Calculated properties

Formula & Space group & Case & Theory & Remark & Result & measured \\
\hline
Mg2Zn4S2Te3Se & C2 & - & DFT-PBEsol & - & hole eff. mass (directional harmonic avg.) 0.292 mₑ; shear modulus (VRH average) 21.74 GPa; Young's modulus (Voigt–Reuss–Hill average) 57.50 GPa; maximum zone-centre phonon frequency ω$_{max}$ of the modelled cell 330.3 cm^-1; ΔE$_{mix}$ vs. Imm2 MgZn$_{2}$SSe$_{2}$ and Imm2 MgZn$_{2}$STe$_{2}$ -0.949 meV/atom; ν$_{H}$ 0.322 & - \\
tetragonal Al$_{2}$GaScN$_{4}$ & P4mm & - & DFT (r2SCAN) & - & cell length a 3.008 Å; c lattice constant 8.365 Å; ρ 4.930 g/cm³; mean nearest-neighbour distance 2.006 Å; shortest Al–X distance (X in the first shell) 1.939 Å; longest Al–X distance (X = first-shell neighbor) 2.127 Å & - \\
tetragonal Co$_{2}$PtSc & P4/mmm & at 10 GPa & PET-OMat-S (machine-learned potential) & doubtful: it relaxed to a cell whose proportions differ from the given one's by over 8% & V/N 13 Å³ per atom & - \\
cubic PdCaF$_{6}$ & Fm-3m & - & hybrid DFT (HSE06) & - & cell length a 8.299 Å; ρ 3.027 g/cm³; mean nearest-neighbour distance 1.941 Å & PdCaF6 (LiSbF6 type, R-3): density = 3.8 g/cm³ (direct density measurement) \\
tetragonal AgPtHf$_{4}$ & P4/mmm & - & HISS & - & V/N 20 Å³ per atom & - \\
rhombohedral InScN & R-3m & - & DFT-PBEsol & without LO-TO splitting & highest phonon wavenumber at q = 0 (without LO–TO splitting) 593 cm^-1 & - \\
rhombohedral ZrLuPSe & R3m & with the lattice vectors of ScZrPSe & hybrid DFT (HSE06) & - & calculated E$_{g}$ 0.0 eV & - \\
cubic Y$_{3}$ZnC & Pm-3m & - & HISS & - & electronic density of states near the Fermi level (within about 0.2 eV) 0.958 states/eV per atom & - \\
monoclinic V$_{2}$Se$_{5}$ & P2$_{1}$/m & - & vdW-DF-cx & doubtful: it includes the strain energy of another functional's geometry & ΔE$_{f}$ -0.4 eV atom⁻¹ & - \\
CdHg3Zn2Te6 & P3m1 & - & DFT-PBEsol & - & second-order elastic constant C$_{44}$ 13.87 GPa; ν$_{H}$ 0.339; polycrystalline longitudinal sound velocity 3.046 km s⁻¹; shear sound speed (polycrystalline) 1.505 km s⁻¹; elastic Debye temperature θ$_{D}$ 158.1 K & - \\
IrRu2 & I4/mmm & - & r²SCAN+SOC & - & electronic density of states near the Fermi level (within about 0.2 eV) 0.936 states/eV per atom & - \\
monoclinic Cd$_{3}$PBrI$_{2}$ & Pm & uniaxial [010] strain of +1.5% & DFT (r2SCAN) & - & longest Br–X distance (X = first-shell neighbor) 2.867 Å; mean strain normal to the load axis -0.537 % & - \\
ScIn2GaN4 & Pmm2 & - & DFT-PBEsol & without LO-TO splitting & highest phonon wavenumber at q = 0 (without LO–TO splitting) 597 cm^-1 & - \\
cubic AuPdRb$_{2}$F$_{6}$ & Fm-3m & - & hybrid DFT (HSE06) & - & V/N 17 Å³ per atom & - \\
tetragonal Hf$_{2}$Sb & I4/mmm & - & DFT-PBEsol & - & V/N 21 Å³ per atom & - \\
rhombohedral Sn$_{4}$STe$_{3}$ & R-3m & uniaxial [11-20] strain of -1% & PET-OMAD-S (machine-learned potential) & - & V/N 29 Å³ per atom & - \\
tetragonal Au$_{2}$Ca$_{2}$SeTeF$_{2}$ & P4mm & - & r²SCAN+rVV10 & - & ΔE$_{f}$ -2.0 eV atom⁻¹ & - \\
hexagonal AlNiPdHf & P6$_{3}$mc & - & SOGGA & - & V/N 15 Å³ per atom & - \\
monoclinic Sn$_{4}$PbO$_{9}$ & C2 & - & hybrid DFT (HSE06) & - & calculated lowest direct bandgap 4.048 eV & - \\
rhombohedral Cd$_{3}$Mg$_{2}$SSe$_{4}$ & R3m & (0001) biaxial strain, ε = +1.5% & DFT-PBEsol & - & calculated lowest direct bandgap 1.018 eV & - \\
orthorhombic AsPO$_{4}$ & Cmcm & - & DFT (LDA) & doubtful: it relaxed to a cell whose proportions differ from the given one's by over 8% & V/N 12 Å³ per atom & AsPO4 (Pnma): volume = 12.71 Å³/atom (diffraction) \\
trigonal Zn$_{2}$LiCsP$_{2}$ & P-3m1 & - & DFT (r2SCAN) & doubtful & effective mass of electrons 0.45 mₑ & - \\
tetragonal Fe$_{2}$Ba$_{2}$OS$_{2}$F$_{2}$ & I4/mmm & - & PET-OMat-S (machine-learned potential) & - & V/N 19 Å³ per atom & volume = 18.03 Å³/atom (diffraction) \\
LaIrPt & P-6m2 & - & DFT-PBEsol & - & softest optical mode frequency at q = 0 (negative if unstable) 77.55 cm^-1 & - \\
orthorhombic MoTaNb$_{2}$ & Pmmm & - & DFT (r2SCAN) & - & calculated E$_{g}$ 0.0 eV & - \\
tetragonal InTi$_{2}$TaB & P4/mmm & - & PET-OMat-S (machine-learned potential) & - & shear modulus (VRH average) 72.40 GPa; Young's modulus (Voigt–Reuss–Hill average) 185.8 GPa; second-order elastic constant C$_{11}$ 254.3 GPa; second-order elastic constant C$_{12}$ 77.87 GPa; second-order elastic constant C$_{13}$ 78.43 GPa; second-order elastic constant C$_{33}$ 311.4 GPa & - \\
tetragonal Ba$_{2}$SeH$_{2}$ & I4/mmm & (100) biaxial strain, ε = -0.5% & HISS & - & V/N 24 Å³ per atom & - \\
rhombohedral Zn$_{3}$Hg$_{2}$Se$_{4}$Te & R3m & biaxially strained by +1% in the (0001) plane, cell otherwise fixed & SevenNet-l3i5+D3(BJ) (machine-learned potential) & - & softest optical mode frequency at q = 0 (negative if unstable) 17.85 cm^-1 & - \\
orthorhombic InAg$_{2}$ & Cmcm & (001) biaxial strain, ε = +0.75% & HISS & - & calculated E$_{g}$ 0.0 eV & - \\
rhombohedral Sn$_{2}$Cd$_{2}$MgSe$_{5}$ & R3m & - & DFT-PBEsol & - & ΔE$_{f}$ -0.6 eV atom⁻¹ & - \\
La2PtSe & R-3m & - & PET-OMat-S (machine-learned potential) & - & V/N 29 Å³ per atom & - \\
trigonal GaSrP & P3m1 & - & DFT (r2SCAN) & - & V/N 24 Å³ per atom & - \\